DFT results

LDA run on Cd3SnS4 (P4/mmm) finished: density of states within about 0.2 eV of the Fermi energy = 0.151 states/eV per atom
HSE06 run on cubic ordered Ta₀.₅Nb₀.₅W₀.₅Mo₀.₅ (F4̄3m, no. 216) finished: density of states within about 0.2 eV of the Fermi energy = 0.620 states/eV per atom, mean Fermi speed = 7.698 10⁵ m/s
r2SCAN-L run on Zr2Ni2Sn (Cmmm) finished: density of states within about 0.2 eV of the Fermi energy = 0.636 states/eV per atom
PBEsol run on MgLaNi2As2 (P-3m1) finished: density of states within about 0.2 eV of the Fermi energy = 0.505 states/eV per atom, G_VRH = 56.57 GPa, polycrystalline Young's modulus (Hill) = 145.4 GPa, C11 = 220.8 GPa, C12 = 77.57 GPa, C13 = 71.39 GPa
TM run on tetragonal Ru₄NbY₃ (P4/mmm, no. 123) (remark: doubtful) finished: density of states within about 0.2 eV of the Fermi energy = 0.432 states/eV per atom
HSE06 run on ZrRhAl2 (Cmcm) finished: density of states within about 0.2 eV of the Fermi energy = 0.408 states/eV per atom
PBEsol run on WMnFeAl (F-43m) finished: density of states within about 0.2 eV of the Fermi energy = 0.260 states/eV per atom, mean Fermi speed = 2.208 10⁵ m/s
BEEF-vdW run on cubic CuCa₃Sr (Pm3̄m, no. 221) (remark: doubtful) finished: density of states within about 0.2 eV of the Fermi energy = 1.182 states/eV per atom
r2SCAN run on tetragonal Zn₂PdMo (P4/mmm, no. 123), with the lattice vectors of NbPdZn₂ finished: density of states within about 0.2 eV of the Fermi energy = 0.538 states/eV per atom, mean Fermi speed = 4.760 10⁵ m/s, direction-averaged Drude plasma frequency = 5.262 eV, in-plane Drude plasma frequency = 5.724 eV, ħω_p,c = 4.187 eV, ρ × λ (directional average) = 10.24 10⁻¹⁶ Ω m²
rev-vdW-DF2 run on CuSn2 (Pnnm) finished: density of states within about 0.2 eV of the Fermi energy = 0.368 states/eV per atom
r2SCAN run on hexagonal SnAu₄La (P6/mmm, no. 191) finished: density of states within about 0.2 eV of the Fermi energy = 0.466 states/eV per atom
HSE06 run on tetragonal ScCeSi (I4/mmm, no. 139), -3% biaxial strain parallel to (001) finished: density of states within about 0.2 eV of the Fermi energy = 0.334 states/eV per atom, spin polarization P close to the Fermi level = 33.90 %, maximum spin magnetic moment on a single atom = 1.223 μB; vs experiment: unstrained ScCeSi (P-1): ordered moment 1.51 μB (for Ce, 1.5 K, neutron powder diffraction)
HISS run on Nb4CuSn (I422) finished: density of states within about 0.2 eV of the Fermi energy = 0.551 states/eV per atom, G_VRH = 99.73 GPa, polycrystalline Young's modulus (Hill) = 254.4 GPa, C11 = 284.2 GPa, C12 = 154.1 GPa, C13 = 121.8 GPa
r2SCAN run on rhombohedral AlTi₂C (R3̄m, no. 166), -1.5% biaxial (112̄0) strain at constant perpendicular cell length finished: density of states within about 0.2 eV of the Fermi energy = 0.322 states/eV per atom, mean Fermi speed = 4.345 10⁵ m/s, strain energy = 7.306 meV per atom, ⟨σ∥⟩ (tension positive) = -5.774 GPa
HSE06 run on tetragonal GaCu₂Rh (P4/mmm, no. 123) finished: density of states within about 0.2 eV of the Fermi energy = 0.165 states/eV per atom, mean Fermi speed = 8.601 10⁵ m/s, G_VRH = 74.15 GPa, polycrystalline Young's modulus (Hill) = 193.8 GPa, C11 = 234.9 GPa, C12 = 165.4 GPa
HSE06 run on tetragonal VTaGe (I4/mmm, no. 139) finished: density of states within about 0.2 eV of the Fermi energy = 0.484 states/eV per atom